Computed values

Formula & Space group & Method & Volume [Å³ per atom] & experiment \\
\hline
Zn2GaCr3O8 & R-3m & DFT-r2SCAN & 10 & - \\
monoclinic K$_{2}$PuCl$_{6}$ & #12 & r²SCAN+rVV10 & 29 & volume 31.14 Å³/atom (diffraction) \\